Computed values

Task: estimate the LDA result for hexagonal MoN [No. 194].
Answer: volume 9.7 Å³/atom
Experiment gives MoN (P63mc) a volume of 10.01 Å³/atom (diffraction).

Task: estimate the PBE result for Ru2PtNi [P4mm].
Answer: volume 13.6 Å³/atom

Task: estimate the PBE+D3 result for β-Mg3As2 [No. 164].
Answer: volume 20.9 Å³/atom
As measured, Mg3As2 (Pn-3m) has a volume of 22.70 Å³/atom (diffraction).

Task: estimate the PBEsol result for NaY3S3TeSe [P-6].
Answer: volume 37.4 Å³/atom